{"compound": "layered α-AlLiO₂", "method": "r²SCAN", "principal component of the electric field gradient at the lithium site [×10²¹ V/m²]": 0.013, "(Vxx − Vyy)/Vzz at the Li site": 0.00, "magnitude of the Li quadrupole coupling constant [MHz]": 0.012, "highest pure quadrupole resonance frequency of lithium [MHz]": 0.006, "principal component of the electric field gradient at the aluminum site [×10²¹ V/m²]": 0.60, "(Vxx − Vyy)/Vzz at the Al site": 0.00, "expt.": "AlLiO2 (P41212): field gradient asymmetry 0.69 (for Li, by nuclear magnetic resonance, on a single crystal), quadrupole coupling 0.115 MHz (for Li, for ⁷Li, by nuclear magnetic resonance, on a single crystal), field gradient asymmetry 0.656 (for Al, by nuclear magnetic resonance, on a single crystal)"}
{"compound": "Nb₂NiRuSn₂", "space_group": "I4̄2d", "method": "r²SCAN", "principal component of the electric field gradient at the niobium site [×10²¹ V/m²]": 3.34, "(Vxx − Vyy)/Vzz at the Nb site": 0.97, "magnitude of the Nb quadrupole coupling constant [MHz]": 25.8, "highest pure quadrupole resonance frequency of niobium [MHz]": 3.96, "principal component of the electric field gradient at the nickel site [×10²¹ V/m²]": -0.62, "(Vxx − Vyy)/Vzz at the Ni site": 0.00}
{"compound": "GaNb₈", "space_group": "Fmmm", "method": "r²SCAN", "principal component of the electric field gradient at the gallium site [×10²¹ V/m²]": -1.00, "(Vxx − Vyy)/Vzz at the Ga site": 0.95, "magnitude of the Ga quadrupole coupling constant [MHz]": 4.15, "highest pure quadrupole resonance frequency of gallium [MHz]": 2.37}
{"compound": "Ag₂As₂O₇", "space_group": "C2/c", "method": "r²SCAN", "principal component of the electric field gradient at the silver site [×10²¹ V/m²]": -6.14, "(Vxx − Vyy)/Vzz at the Ag site": 0.70, "principal component of the electric field gradient at the arsenic site [×10²¹ V/m²]": 11.2, "(Vxx − Vyy)/Vzz at the As site": 0.62, "magnitude of the As quadrupole coupling constant [MHz]": 84.2, "highest pure quadrupole resonance frequency of arsenic [MHz]": 44.7}
{"compound": "CdH2Cl2", "space_group": "C2/m", "method": "r2SCAN+rVV10", "principal component of the electric field gradient at the cadmium site [×10²¹ V/m²]": 1.78, "(Vxx − Vyy)/Vzz at the Cd site": 0.05, "principal component of the electric field gradient at the hydrogen site [×10²¹ V/m²]": 3.26, "(Vxx − Vyy)/Vzz at the H site": 0.00, "magnitude of the H quadrupole coupling constant [MHz]": 0.225, "highest pure quadrupole resonance frequency of hydrogen [MHz]": 0.169}
{"compound": "In₂TaTi₃", "space_group": "P4/mmm", "method": "r²SCAN", "principal component of the electric field gradient at the tantalum site [×10²¹ V/m²]": 26.9, "(Vxx − Vyy)/Vzz at the Ta site": 0.00, "magnitude of the Ta quadrupole coupling constant [MHz]": 2062, "highest pure quadrupole resonance frequency of tantalum [MHz]": 442, "principal component of the electric field gradient at the indium site [×10²¹ V/m²]": -6.98, "(Vxx − Vyy)/Vzz at the In site": 0.00}
{"compound": "CoPt9Ga2", "space_group": "P4/mmm", "method": "r²SCAN", "principal component of the electric field gradient at the cobalt site [×10²¹ V/m²]": -3.60, "(Vxx − Vyy)/Vzz at the Co site": 0.00, "magnitude of the Co quadrupole coupling constant [MHz]": 36.6, "highest pure quadrupole resonance frequency of cobalt [MHz]": 7.83, "principal component of the electric field gradient at the gallium site [×10²¹ V/m²]": 0.12, "(Vxx − Vyy)/Vzz at the Ga site": 0.00}
{"compound": "NiCo2O6", "space_group": "C2/m", "method": "r2SCAN+U+rVV10", "principal component of the electric field gradient at the nickel site [×10²¹ V/m²]": -2.52, "(Vxx − Vyy)/Vzz at the Ni site": 0.53, "magnitude of the Ni quadrupole coupling constant [MHz]": 9.87, "highest pure quadrupole resonance frequency of nickel [MHz]": 5.16, "principal component of the electric field gradient at the cobalt site [×10²¹ V/m²]": 13.4, "(Vxx − Vyy)/Vzz at the Co site": 0.24}
{"compound": "F₃H₂O₂PbV", "space_group": "P1̄", "method": "r2SCAN+U+rVV10", "principal component of the electric field gradient at the lead site [×10²¹ V/m²]": -13.3, "(Vxx − Vyy)/Vzz at the Pb site": 0.80, "principal component of the electric field gradient at the vanadium site [×10²¹ V/m²]": -7.93, "(Vxx − Vyy)/Vzz at the V site": 0.08, "magnitude of the V quadrupole coupling constant [MHz]": 9.97, "highest pure quadrupole resonance frequency of vanadium [MHz]": 2.13}
{"compound": "Ge₃LiSr₂", "space_group": "Fmmm", "method": "r²SCAN", "principal component of the electric field gradient at the lithium site [×10²¹ V/m²]": 0.20, "(Vxx − Vyy)/Vzz at the Li site": 0.08, "magnitude of the Li quadrupole coupling constant [MHz]": 0.191, "highest pure quadrupole resonance frequency of lithium [MHz]": 0.096}
{"compound": "Al₃Au₄Ca₂Mg", "space_group": "P4̄m2", "method": "r²SCAN", "principal component of the electric field gradient at the calcium site [×10²¹ V/m²]": 0.82, "(Vxx − Vyy)/Vzz at the Ca site": 0.12, "magnitude of the Ca quadrupole coupling constant [MHz]": 0.808, "highest pure quadrupole resonance frequency of calcium [MHz]": 0.173, "principal component of the electric field gradient at the magnesium site [×10²¹ V/m²]": 0.69, "(Vxx − Vyy)/Vzz at the Mg site": 0.00}
{"compound": "CaLaAu2", "space_group": "P21/m", "method": "r²SCAN", "principal component of the electric field gradient at the calcium site [×10²¹ V/m²]": -1.45, "(Vxx − Vyy)/Vzz at the Ca site": 0.89, "magnitude of the Ca quadrupole coupling constant [MHz]": 1.43, "highest pure quadrupole resonance frequency of calcium [MHz]": 0.281, "principal component of the electric field gradient at the lanthanum site [×10²¹ V/m²]": 6.74, "(Vxx − Vyy)/Vzz at the La site": 0.31}
{"compound": "Ba5As2O2", "space_group": "Ima2", "method": "r2SCAN+rVV10", "principal component of the electric field gradient at the arsenic site [×10²¹ V/m²]": -2.89, "(Vxx − Vyy)/Vzz at the As site": 0.62, "magnitude of the As quadrupole coupling constant [MHz]": 21.7, "highest pure quadrupole resonance frequency of arsenic [MHz]": 11.5}
{"compound": "CoO₂₄P₆V₃", "space_group": "P1", "method": "r2SCAN+U", "principal component of the electric field gradient at the cobalt site [×10²¹ V/m²]": 20.3, "(Vxx − Vyy)/Vzz at the Co site": 0.01, "magnitude of the Co quadrupole coupling constant [MHz]": 206, "highest pure quadrupole resonance frequency of cobalt [MHz]": 44.2}
{"compound": "Mg2Hf3Zr2", "space_group": "Cmmm", "method": "r²SCAN", "principal component of the electric field gradient at the magnesium site [×10²¹ V/m²]": -0.87, "(Vxx − Vyy)/Vzz at the Mg site": 0.99, "magnitude of the Mg quadrupole coupling constant [MHz]": 4.18, "highest pure quadrupole resonance frequency of magnesium [MHz]": 1.11, "principal component of the electric field gradient at the zirconium site [×10²¹ V/m²]": 1.49, "(Vxx − Vyy)/Vzz at the Zr site": 0.32}
{"compound": "AgAlF₆Sr", "space_group": "P3̄1c", "method": "r²SCAN", "principal component of the electric field gradient at the aluminum site [×10²¹ V/m²]": 0.44, "(Vxx − Vyy)/Vzz at the Al site": 0.00, "magnitude of the Al quadrupole coupling constant [MHz]": 1.55, "highest pure quadrupole resonance frequency of aluminum [MHz]": 0.465, "principal component of the electric field gradient at the fluorine site [×10²¹ V/m²]": 6.45, "(Vxx − Vyy)/Vzz at the F site": 0.48}
{"compound": "Ba₂Cu₄DyO₈", "space_group": "Cmmm", "method": "r²SCAN", "principal component of the electric field gradient at the barium site [×10²¹ V/m²]": 10.5, "(Vxx − Vyy)/Vzz at the Ba site": 0.63, "magnitude of the Ba quadrupole coupling constant [MHz]": 59.7, "highest pure quadrupole resonance frequency of barium [MHz]": 31.8}
{"compound": "olivine FeO₄P", "method": "r2SCAN+U", "principal component of the electric field gradient at the iron site [×10²¹ V/m²]": -7.18, "(Vxx − Vyy)/Vzz at the Fe site": 0.74, "principal component of the electric field gradient at the phosphorus site [×10²¹ V/m²]": 2.12, "(Vxx − Vyy)/Vzz at the P site": 0.85}
{"compound": "Ag₃GeTe₄", "space_group": "I4̄2m", "method": "r2SCAN+rVV10", "principal component of the electric field gradient at the germanium site [×10²¹ V/m²]": -0.01, "principal component of the electric field gradient at the tellurium site [×10²¹ V/m²]": 43.0, "(Vxx − Vyy)/Vzz at the Te site": 0.06}
{"compound": "BiScSe", "space_group": "P4/nmm", "method": "r2SCAN+rVV10", "principal component of the electric field gradient at the bismuth site [×10²¹ V/m²]": -60.7, "(Vxx − Vyy)/Vzz at the Bi site": 0.00, "magnitude of the Bi quadrupole coupling constant [MHz]": 620, "highest pure quadrupole resonance frequency of bismuth [MHz]": 103, "principal component of the electric field gradient at the scandium site [×10²¹ V/m²]": -1.05, "(Vxx − Vyy)/Vzz at the Sc site": 0.00}
{"compound": "CoEuH₆Na", "space_group": "F4̄3m", "method": "r²SCAN", "principal component of the electric field gradient at the sodium site [×10²¹ V/m²]": 0.00, "principal component of the electric field gradient at the europium site [×10²¹ V/m²]": 0.00, "principal component of the electric field gradient at the cobalt site [×10²¹ V/m²]": 0.00, "principal component of the electric field gradient at the hydrogen site [×10²¹ V/m²]": 0.90, "(Vxx − Vyy)/Vzz at the H site": 0.28, "magnitude of the H quadrupole coupling constant [MHz]": 0.062}
{"compound": "CuMg₂Pt", "space_group": "Pmmm", "method": "r²SCAN", "principal component of the electric field gradient at the magnesium site [×10²¹ V/m²]": 0.22, "(Vxx − Vyy)/Vzz at the Mg site": 0.67, "magnitude of the Mg quadrupole coupling constant [MHz]": 1.04, "highest pure quadrupole resonance frequency of magnesium [MHz]": 0.291, "principal component of the electric field gradient at the copper site [×10²¹ V/m²]": -1.37, "(Vxx − Vyy)/Vzz at the Cu site": 0.14}
{"compound": "Sc4InSiN2", "space_group": "P-6m2", "method": "r²SCAN", "principal component of the electric field gradient at the indium site [×10²¹ V/m²]": -28.3, "(Vxx − Vyy)/Vzz at the In site": 0.00, "magnitude of the In quadrupole coupling constant [MHz]": 529, "highest pure quadrupole resonance frequency of indium [MHz]": 88.1, "principal component of the electric field gradient at the silicon site [×10²¹ V/m²]": -9.30, "(Vxx − Vyy)/Vzz at the Si site": 0.00}
{"compound": "Y6PtAs2Se3", "space_group": "C2/m", "method": "r²SCAN", "principal component of the electric field gradient at the arsenic site [×10²¹ V/m²]": 1.31, "(Vxx − Vyy)/Vzz at the As site": 0.52, "magnitude of the As quadrupole coupling constant [MHz]": 9.86, "highest pure quadrupole resonance frequency of arsenic [MHz]": 5.15}